First-principles data

monoclinic GeSi11 in C2, No. 5 | SCAN (remark: doubtful) | m_e*: 0.27 m₀
Sn3Si in P3m1, -3% biaxial strain in the (0001) plane | PBE+D3(BJ) | E(ε) − E(0): 18.69 meV per atom | average in-plane stress (tensile positive): -2.956 GPa
tetragonal RuIn3 in P42/mnm, No. 136, -3% uniaxial strain along [001] | r²SCAN | hole effective mass (harmonic mean over directions): 0.630 m₀ | E(ε) − E(0): 5.175 meV per atom | σ_uniaxial (tensile > 0): -2.351 GPa
monoclinic Zn2GaAl3O8 in Cm, No. 8, +2% uniaxial strain along [010] | LDA (remark: doubtful) | hole effective mass (harmonic mean over directions): 1.461 m₀
rhombohedral YTiO3 in R3c, No. 161 | SevenNet-l3i5 (machine-learned potential) | V/N: 12.2 A^3/atom [lab value: YTiO3 (Pnma): volume = 11.55 Å³/atom (293 K, diffraction)]
cubic Al4Sb3P in P-43m, No. 215, +3% uniaxial strain along [111] | GLLB-SC | hole effective mass (harmonic mean over directions): 0.239 m₀
monoclinic BaSr2Zn3O6 in C2, No. 5 | MACE-MPA-0 (machine-learned potential) | V/N: 16.4 A^3/atom
Sb2Cl3Br3 in Pm | LDA | hole effective mass (harmonic mean over directions): 1.906 m₀
tetragonal PtNi3CuAl3 in P4mm, No. 99 | PET-OMat-S (machine-learned potential) | lowest optical-branch frequency at the BZ center (negative for an imaginary mode): 80.62 cm-1
monoclinic Cd2ZnTe3 in Cm, No. 8 | BLYP+D3 (remark: without LO-TO splitting) | top zone-centre optical mode: 171 cm-1
NiAs-type AlAs in P63/mmc, No. 194, at 4 GPa | GFN1-xTB (tight binding) (remark: doubtful: it relaxed to a cell whose proportions differ from the given one's by over 8%) | V/N: 16.0 A^3/atom [lab value: AlAs (F-43m) at ambient pressure: volume = 22.67 Å³/atom (diffraction)]
orthorhombic NbMo3 in Cmmm, No. 65, -1% uniaxial strain along [010] | r²SCAN | N(E) within ~0.2 eV of E_F: 0.476 states/eV per atom | average Fermi velocity: 7.399 10⁵ m/s | E(ε) − E(0): 1.417 meV per atom | σ_uniaxial (tensile > 0): -2.716 GPa
orthorhombic Ag5CuGaSn in Pmm2, No. 25, +0.75% uniaxial strain along [100] | revPBE+D3(BJ) | V/N: 16.6 A^3/atom
Zn2SeTe in P2 | GGA-PBE (remark: doubtful: it includes the strain energy of another functional's geometry) | enthalpy of formation: -0.46 eV/atom
orthorhombic GaBO2S in Ima2, No. 46, +3.6% shear strain between [010] and [001] | AM05 | m_e*: 0.35 m₀
trigonal LiCrAsBr in P3m1, No. 156, on the lattice of LiCrAsI | PBEsol+U | net magnetic moment μ: 0.75 Bohr magnetons per atom